Ti3Ni3PtBi4 (Cm) was studied in BEEF-vdW (remark: doubtful: the gap is so narrow that the bands may be inverted), where its electron band mass equals 0.59 m0. Ti6ZnGa (Pm-3) was studied in SOGGA, where its atomic volume equals 15 Å³/atom. When unstrained Cr2B (Fddd) is measured, the band gap is 0 eV (a metal, no gap). Within HSE06, orthorhombic dichromium boride (+3.6% equibiaxial strain in (001)) is found to have a calculated E_g of 0.0 eV. Within PBEsol, intermetallic CrRu2ZnCd (Pmmn, no. 59) is found to have a formation energy per atom of 0.1 eV atom⁻¹. Within PBEsol, SrAl2S4 (I422) is found to have a lowest q = 0 optical phonon frequency ν_opt (minus sign if imaginary) of 60.92 cm-1. Within r2SCAN+rVV10, Ca3LaNP2 (Immm, no. 71) (remark: doubtful) is found to have a directional harmonic mean hole mass ⟨1/m_h*⟩⁻¹ of 0.494 m0. Within SevenNet-0 (machine-learned potential), V6Cu3Ag (Amm2) (+2% biaxial strain in the (100) plane) (remark: doubtful: it relaxed to a cell whose proportions differ from the given one's by over 8%) is found to have an E_strain of 6.882 meV per atom and an average in-plane stress (tensile positive) of 3.832 GPa. HfS2Br2 (C2/m) (+1.5% biaxial strain in the (001) plane) was studied in HSE06+D3, where its atomic volume equals 27 Å³/atom. As measured, unstrained ZrGeO4 (I41/a) has a volume of 10.41 Å³/atom (diffraction). Within HSE06, zirconium orthogermanate (I4_1/a, no. 88) (-1.5% equibiaxial strain in (001)) is found to have an atomic volume of 10 Å³/atom. Cs2RbNbOF5 (I4mm) (+1% biaxial strain in the (100) plane) was studied in SevenNet-0 (machine-learned potential), where its E_strain equals 0.443 meV per atom and its average in-plane stress (tensile positive) equals 0.314 GPa. Within LDA, Zr6GaP2 (P-62m) (+3% biaxial strain in the (0001) plane) is found to have a N(E) within ~0.2 eV of E_F of 0.376 states/eV per atom. Within PET-OMat-S (machine-learned potential), MgCd6ZnS8 (P-42m) (at 2 GPa) is found to have an atomic volume of 24 Å³/atom. VMoSi3C5 (P3m1) was studied in r2SCAN, where its calculated E_g equals 0.0 eV. Within HSE06, HgAlInSe2Te2 (C2, no. 5) is found to have a calculated smallest direct gap of 1.633 eV and a directional harmonic mean hole mass ⟨1/m_h*⟩⁻¹ of 0.294 m0. intermetallic NbNiMo4 (Cmmm, no. 65) (in the unit cell of NbWMo4) was studied in r2SCAN, where its K_0 equals 187 GPa. Pb7SSe5Te (R3m, no. 160) was studied in HSE06, where its calculated smallest direct gap equals 0.866 eV. C7H5P (Pc, no. 7) was studied in r2SCAN+D3(BJ), where its electron band mass equals 2.16 m0. monoclinic niobium(IV) telluride (C2/m, no. 12) (-1.5% (100) biaxial strain, out-of-plane dimension fixed) was studied in r2SCAN, where its avg. NN distance r_NN equals 2.742 Å, its shortest Te–neighbor distance in the first coordination shell equals 2.670 Å and its maximum first-shell bond length around tellurium equals 2.913 Å. In experiments on CoPt3 (phase not stated), the magnetic anisotropy constant is 0.38 MJ/m³ (uniaxial perpendicular Ku, polycrystalline MBE film grown on silica at 300 C). intermetallic CoPt3 (Cmmm, no. 65) was studied in LDA (remark: doubtful), where its MCA energy (positive for easy-axis anisotropy) equals 0.114 meV per atom and its E_MCA/V (easy axis positive) equals 1.327 MJ/m³. Within PBEsol, Ca4Ag4Bi3Sb (I4mm) is found to have a theoretical density of 7.246 g/cc, an avg. NN distance r_NN of 3.010 Å, an a of 6.474 Å, a unit-cell edge length c of 14.66 Å and a mean bond length between the Ca site and its 9 nearest neighbours of 3.234 Å. ordered Sn0.25Ge0.75 (R3m, no. 160) was studied in rSCAN, where its N(E) within ~0.2 eV of E_F equals 0.034 states/eV per atom. Within PBEsol0, Cd3Hg2ZnTe6 (Cm) is found to have a calculated smallest direct gap of 1.375 eV. HgZn3STe3 (R3m) was studied in Stillinger-Weber (force field), where its K_0 equals 63 GPa. Mo3Co3Cu (R3m) (at 8 GPa) was studied in PBEsol, where its N(E) within ~0.2 eV of E_F equals 1.066 states/eV per atom, its DOS spin polarization near E_F equals -2.64 % and its highest spin moment of any atom equals 0.752 μ_B.